First-principles data

HSE predicts that Ag2CdI4 (I-42m) has a calculated band gap of 2.95 eV. HSE predicts that a (1 1 0)-oriented tetragonal Ni2CoV3 surface (P4/mmm, no. 123) (film thickness 5.3 Å) has a calculated band gap of 0.00 eV. GGA-PBEsol gives a (0 1 0)-oriented monoclinic CoLaC2 surface (Cc, no. 9) (film thickness 10.8 Å) (remark: doubtful: the gap is so narrow that the bands may be crossed or inverted) a calculated band gap of 0.06 eV. LDA predicts that the (100) surface of Ag2S3 (Fdd2) (6.0 Å film) has a calculated band gap of 0.78 eV. GGA-PBEsol gives a (11-20)-oriented rhombohedral Al3Ni2CoRu2 surface (R3m, no. 160) (film thickness 4.1 Å) a calculated band gap of 0.00 eV. HSE06@PBE gives a (1 1 0)-oriented cubic boron arsenide surface (F-43m, no. 216) (film thickness 11.8 Å) a calculated band gap of 0.94 eV. Experiment gives BAs (cubic, F-43m) a band gap of 2.1 eV (single crystal, (110) face, approximate, interior of cleaved surface, p-type, possible tip-induced band bending, scanning tunnelling spectroscopy). r²SCAN gives an atomically thin sheet of orthorhombic Ge2Si3C5 (Imm2, no. 44) (layer number N = 1) a calculated band gap of 0.00 eV. HSE gives the (1 0 0) surface of tetragonal vanadium monoxide (VO) (P4/nmm, no. 129) (film thickness 4.2 Å) a calculated band gap of 0.00 eV. r2SCAN+rVV10 gives a (11-20)-oriented trigonal NiIr2Ru3 surface (P3m1, no. 156) (film thickness 8.1 Å) a calculated band gap of 0.00 eV. HSE gives CaCl2-type platinum(IV) oxide a calculated band gap of 2.02 eV. Experiment gives PtO2 (P-3m1) a band gap of 1.3 eV (film, optical). r²SCAN predicts that a (11-20)-oriented trigonal Cu2Ag surface (P-3m1, no. 164) (film thickness 4.0 Å) has a calculated band gap of 0.00 eV. HSE gives triclinic AgCuGeS3 (P1, no. 1) a calculated band gap of 0.70 eV. HSE gives a (1 0 0)-oriented monoclinic LaBS3 surface (P2_1/m, no. 11) (film thickness 15.1 Å) a calculated band gap of 2.56 eV. Experiment gives bulk LaBS3 (Pna21) a band gap of 2.9 eV (powder, diffuse reflectance). HISS predicts that a (0001)-oriented trigonal Sn2Ca6O surface (P-3m1, no. 164) (film thickness 11.3 Å) has a calculated band gap of 0.00 eV. r²SCAN predicts that a (11-20)-oriented rhombohedral Al5NiCo2Ru2 surface (R-3m, no. 166) (film thickness 6.1 Å) has a calculated band gap of 0.00 eV. HSE12 gives the (0 0 1) surface of tetragonal potassium uranate (K2UO4) (I4/mmm, no. 139) (film thickness 19.8 Å) a calculated band gap of 4.57 eV. LDA predicts that an atomically thin sheet of monoclinic NiS6F2 (C2/m, no. 12) (layer number N = 1) (remark: not the ground state) has a calculated band gap of 0.18 eV. HSE predicts that a (1 0 0)-oriented tetragonal RuCeSi3 surface (I4mm, no. 107) (film thickness 4.1 Å) has a calculated band gap of 0.00 eV. Measurements on bulk RuCeSi3 (I4mm) find a band gap of 0 eV (a metal, no gap). HSE gives the (110) surface of Cu2HgGeS2Se2 (Fmm2) (14.0 Å film) a calculated band gap of 0.36 eV. vdW-DF-cx gives triclinic Zn3AsPO8 (P1, no. 1) a calculated band gap of 2.68 eV. HISS gives the (10-10) surface of Bi2AsSe (R-3m) (10.6 Å film) a calculated band gap of 0.00 eV. HSEsol gives a (100) slab of Au6Pd2Hf (approximately 12 Å thick, indexed in the ordered unit cell, with Hg on the outermost Au sites) a calculated band gap of 0.00 eV. v2-sregTM gives monoclinic AlFeKH6 (C2, no. 5) a calculated band gap of 1.50 eV. HSE gives MgPbSnSe3 (P3m1) a calculated band gap of 0.55 eV.